Simulation summary

DFT (r2SCAN) run on tetragonal Y₂O₂ClI (P4mm), constrained to the La₂O₂ClI lattice finished: theoretical minimum direct band gap = 4.069 eV
PET-MAD-S 1.6 (machine-learned potential) run on tetragonal CaTiGa (P4/nmm) (remark: without LO-TO splitting) finished: ω_max(Γ) = 260 cm-1
DFT (PBEsol) run on monoclinic Cs₃RbCu₂AsP (Pm) (remark: doubtful) finished: static ε_r = 13.4
DFT (r2SCAN) run on trigonal Sr₃S₂Se (P-3m1) finished: CBM effective mass = 0.41 m_e
BLYP run on CaYB2O6 (R-3), on the lattice of BaYB2O6 (remark: doubtful: the average over energy may be far from the value at the Fermi level itself, and can even change the other way) finished: average DOS within approximately ±0.2 eV of the Fermi level = 0.838 states/eV per atom
HSE12s run on cubic RhHf (Pm-3m) finished: average DOS within approximately ±0.2 eV of the Fermi level = 0.733 states/eV per atom, average Fermi velocity = 6.562 10⁵ m/s
DFT (r2SCAN) run on tetragonal LaLuCu₂O₂Se₂ (P4mm) finished: enthalpy of formation = -2.15 eV atom⁻¹
hybrid DFT (HSE06) run on tetragonal ZrTiAg (I4mm) (remark: without LO-TO splitting) finished: ω_max(Γ) = 259 cm-1
LDA (VWN) run on tetragonal Ti₂VSi₂ (P4/mbm) finished: average DOS within approximately ±0.2 eV of the Fermi level = 0.562 states/eV per atom
DFT (PBEsol) run on monoclinic HfSi₃O₈ (C2/m) finished: wavenumber of the lowest-lying optical phonon at the Brillouin zone centre (negative if imaginary) = 22.80 cm-1
TASK run on Rb2K3AgO2Te (Pmm2) finished: theoretical minimum direct band gap = 3.176 eV
rev-vdW-DF2 run on CaInAlGe2 (P3m1) finished: volume per atom = 24.0 A^3/atom
hybrid DFT (HSE06) run on Na2Li2BaP2 (R-3m) finished: theoretical bandgap energy = 1.56 eV
PET-OMAD-S (machine-learned potential) run on tetragonal In₅Ga₂P₇ (I-4m2), constrained to the In₅Ga₂As₇ lattice finished: wavenumber of the lowest-lying optical phonon at the Brillouin zone centre (negative if imaginary) = 42.17 cm-1
DFT (PBEsol) run on α-Zr₂N₂S (remark: doubtful: two programs disagree under PBEsol) finished: volume per atom = 14.3 A^3/atom; vs observed: volume 14.43 Å³/atom (diffraction)
DFT (PBEsol) run on rhombohedral Sr₂LiO₂Br (R-3m) finished: volume per atom = 21.4 A^3/atom
r2SCAN+D3(BJ) run on orthorhombic Ga₃NP₂ (Imm2) (remark: doubtful: it includes the strain energy of another functional's geometry) finished: enthalpy of formation = -0.45 eV atom⁻¹
EAM (force field) run on tetragonal Co₄Ni₅ (I4/mmm) (remark: without LO-TO splitting) finished: ω_max(Γ) = 274 cm-1
DFT-LDA run on tetragonal In₂CdF₄ (I4/mmm), +3.6% (001) biaxial strain, out-of-plane dimension fixed finished: theoretical minimum direct band gap = 1.401 eV
GW (G₀W₀@r2SCAN) run on orthorhombic Cs₂H₂FBr₃ (Fmm2) finished: theoretical minimum direct band gap = 6.759 eV
TASK run on tetragonal CaAcGaO₄ (I4mm), constrained to the SrAcGaO₄ lattice finished: theoretical minimum direct band gap = 5.053 eV
DFT (r2SCAN) run on Mg2Mn2S3Te (Pm) finished: hole effective mass (harmonic mean over directions) = 0.504 m_e, largest on-site spin moment = 4.257 μ_B
DFT (PBEsol) run on tetragonal Y₃Rh₂Ag (P4/mmm), (001) biaxial strain, ε = +0.75% (remark: without LO-TO splitting) finished: ω_max(Γ) = 195 cm-1
PET-OMAD-S (machine-learned potential) run on tetragonal SrZnCuGe₂ (I-4m2) finished: wavenumber of the lowest-lying optical phonon at the Brillouin zone centre (negative if imaginary) = 30.55 cm-1
DFT (PBEsol) run on Zr2RuZn (P4/mmm) finished: volume per atom = 17.4 A^3/atom
hybrid DFT (HSE06) run on orthorhombic RbLiI₂ (Cmcm) finished: theoretical minimum direct band gap = 4.803 eV, hole effective mass (harmonic mean over directions) = 0.995 m_e, shear modulus (VRH average) = 4.74 GPa, polycrystalline Young's modulus (Hill) = 12.53 GPa, Voigt-Reuss-Hill Poisson ratio ν_VRH = 0.322, speed of sound (longitudinal, polycrystalline) = 2.257 km s⁻¹
OFR2 run on rhombohedral Hf₂CS (R3m) (remark: doubtful: it includes the strain energy of another functional's geometry) finished: relative total energy (P63/mmc phase taken as zero) = 18.10 meV per atom
CHGNet 0.3.0 (machine-learned potential) run on MgTaIr2 (Fm-3m) finished: volume per atom = 15.8 A^3/atom
PET-OMAD-S (machine-learned potential) run on LaZnGa2 (R-3m), on the lattice of LaAuGa2 (remark: without LO-TO splitting) finished: ω_max(Γ) = 180 cm-1
optB86b-vdW run on 2H-WS₂, uniaxial strain ε = +2% along [1-100] finished: theoretical minimum direct band gap = 1.701 eV; vs observed: unstrained WS2 (P63/mmc): smallest direct gap 1.98 eV (300 K, A exciton transition energy, exciton binding not added)
mBEEF run on trigonal In₃AlAs₂Bi₂ (P3m1), constrained to the In₃AlAs₂Sb₂ lattice finished: average DOS within approximately ±0.2 eV of the Fermi level = 0.076 states/eV per atom
DFT (PBEsol) run on rhombohedral Li₄NBr (R-3m) (remark: without LO-TO splitting) finished: ω_max(Γ) = 629 cm-1